Calculations on TiNiGe [P-62m] (-1.6% biaxial strain in the (10-10) plane) with r2SCAN yield a calculated band gap of 0.00 eV. Calculations on Tl2Te (thallous telluride) [#164] with PBEsol yield a bulk modulus of 23 GPa. Calculations on Au2GaGe2 [Cmc21] with HSE06 yield an energy of formation of 0.02 eV/atom. Calculations on BaCu2S4Ti [#23] (at 1.5 GPa) with PBEsol yield a calculated band gap of 0.46 eV. With r²SCAN+D3(BJ), we obtain for C2H3AuClN [#11] a lattice constant a of 3.915 Å, a lattice constant b of 6.127 Å, a lattice constant c of 9.045 Å, a density of 4.191 g/cm³, a mean distance to the nearest neighbour of 1.360 Å and a β of the conventional cell of 92.68 °. With mBEEF, we obtain for Ni3Ta [#221] (on the lattice of TaRh3) a density of states within about 0.2 eV of the Fermi level of 1.456 states/eV per atom, a mean Fermi velocity of 1.242 10⁵ m/s, a spin polarisation near the Fermi level of 72.25 % and a largest spin moment on one atom of 0.268 μB. With HSE06, we obtain for In3Al5N7P [P3m1] a density of states within about 0.4 eV of the Fermi level of 0.091 states/eV per atom. With GLLB-SC, we obtain for CsF6In2K [#146] a hole mass (harmonic mean over directions) of 2.242 m_e. Calculations on AlSnTa4 [#97] with r²SCAN+SOC yield a volume of 18.2 Å³/atom. Calculations on TiCr2AlC2 (chromium titanium aluminium carbide) [#194] with PBEsol+SOC yield a calculated band gap of 0.00 eV. Calculations on Nb3O8V [#47] with r2SCAN yield a lattice constant a of 3.013 Å, a lattice constant b of 6.742 Å, a lattice constant c of 6.808 Å, a density of 5.496 g/cm³ and a mean distance to the nearest neighbour of 1.997 Å. With PBEsol, we obtain for LiTaTe2 [#194] a mean electron mass of 0.40 m_e. Calculations on montroydite (HgO) [Pnma] with LDA yield a mean electron mass of 0.99 m_e. Calculations on rock-salt TaC [Fm-3m] with optB88-vdW yield a volume of 11.3 Å³/atom. When TaC (Fm-3m) is measured, the volume is 11.04 Å³/atom (diffraction). With r²SCAN+D3(BJ), we obtain for Mg2V2O7 (magnesium pyrovanadate) [#2] (+3% biaxial strain in the (001) plane) a calculated smallest direct gap of 3.240 eV. With r2SCAN, we obtain for Li7Sn [#2] a calculated band gap of 0.00 eV.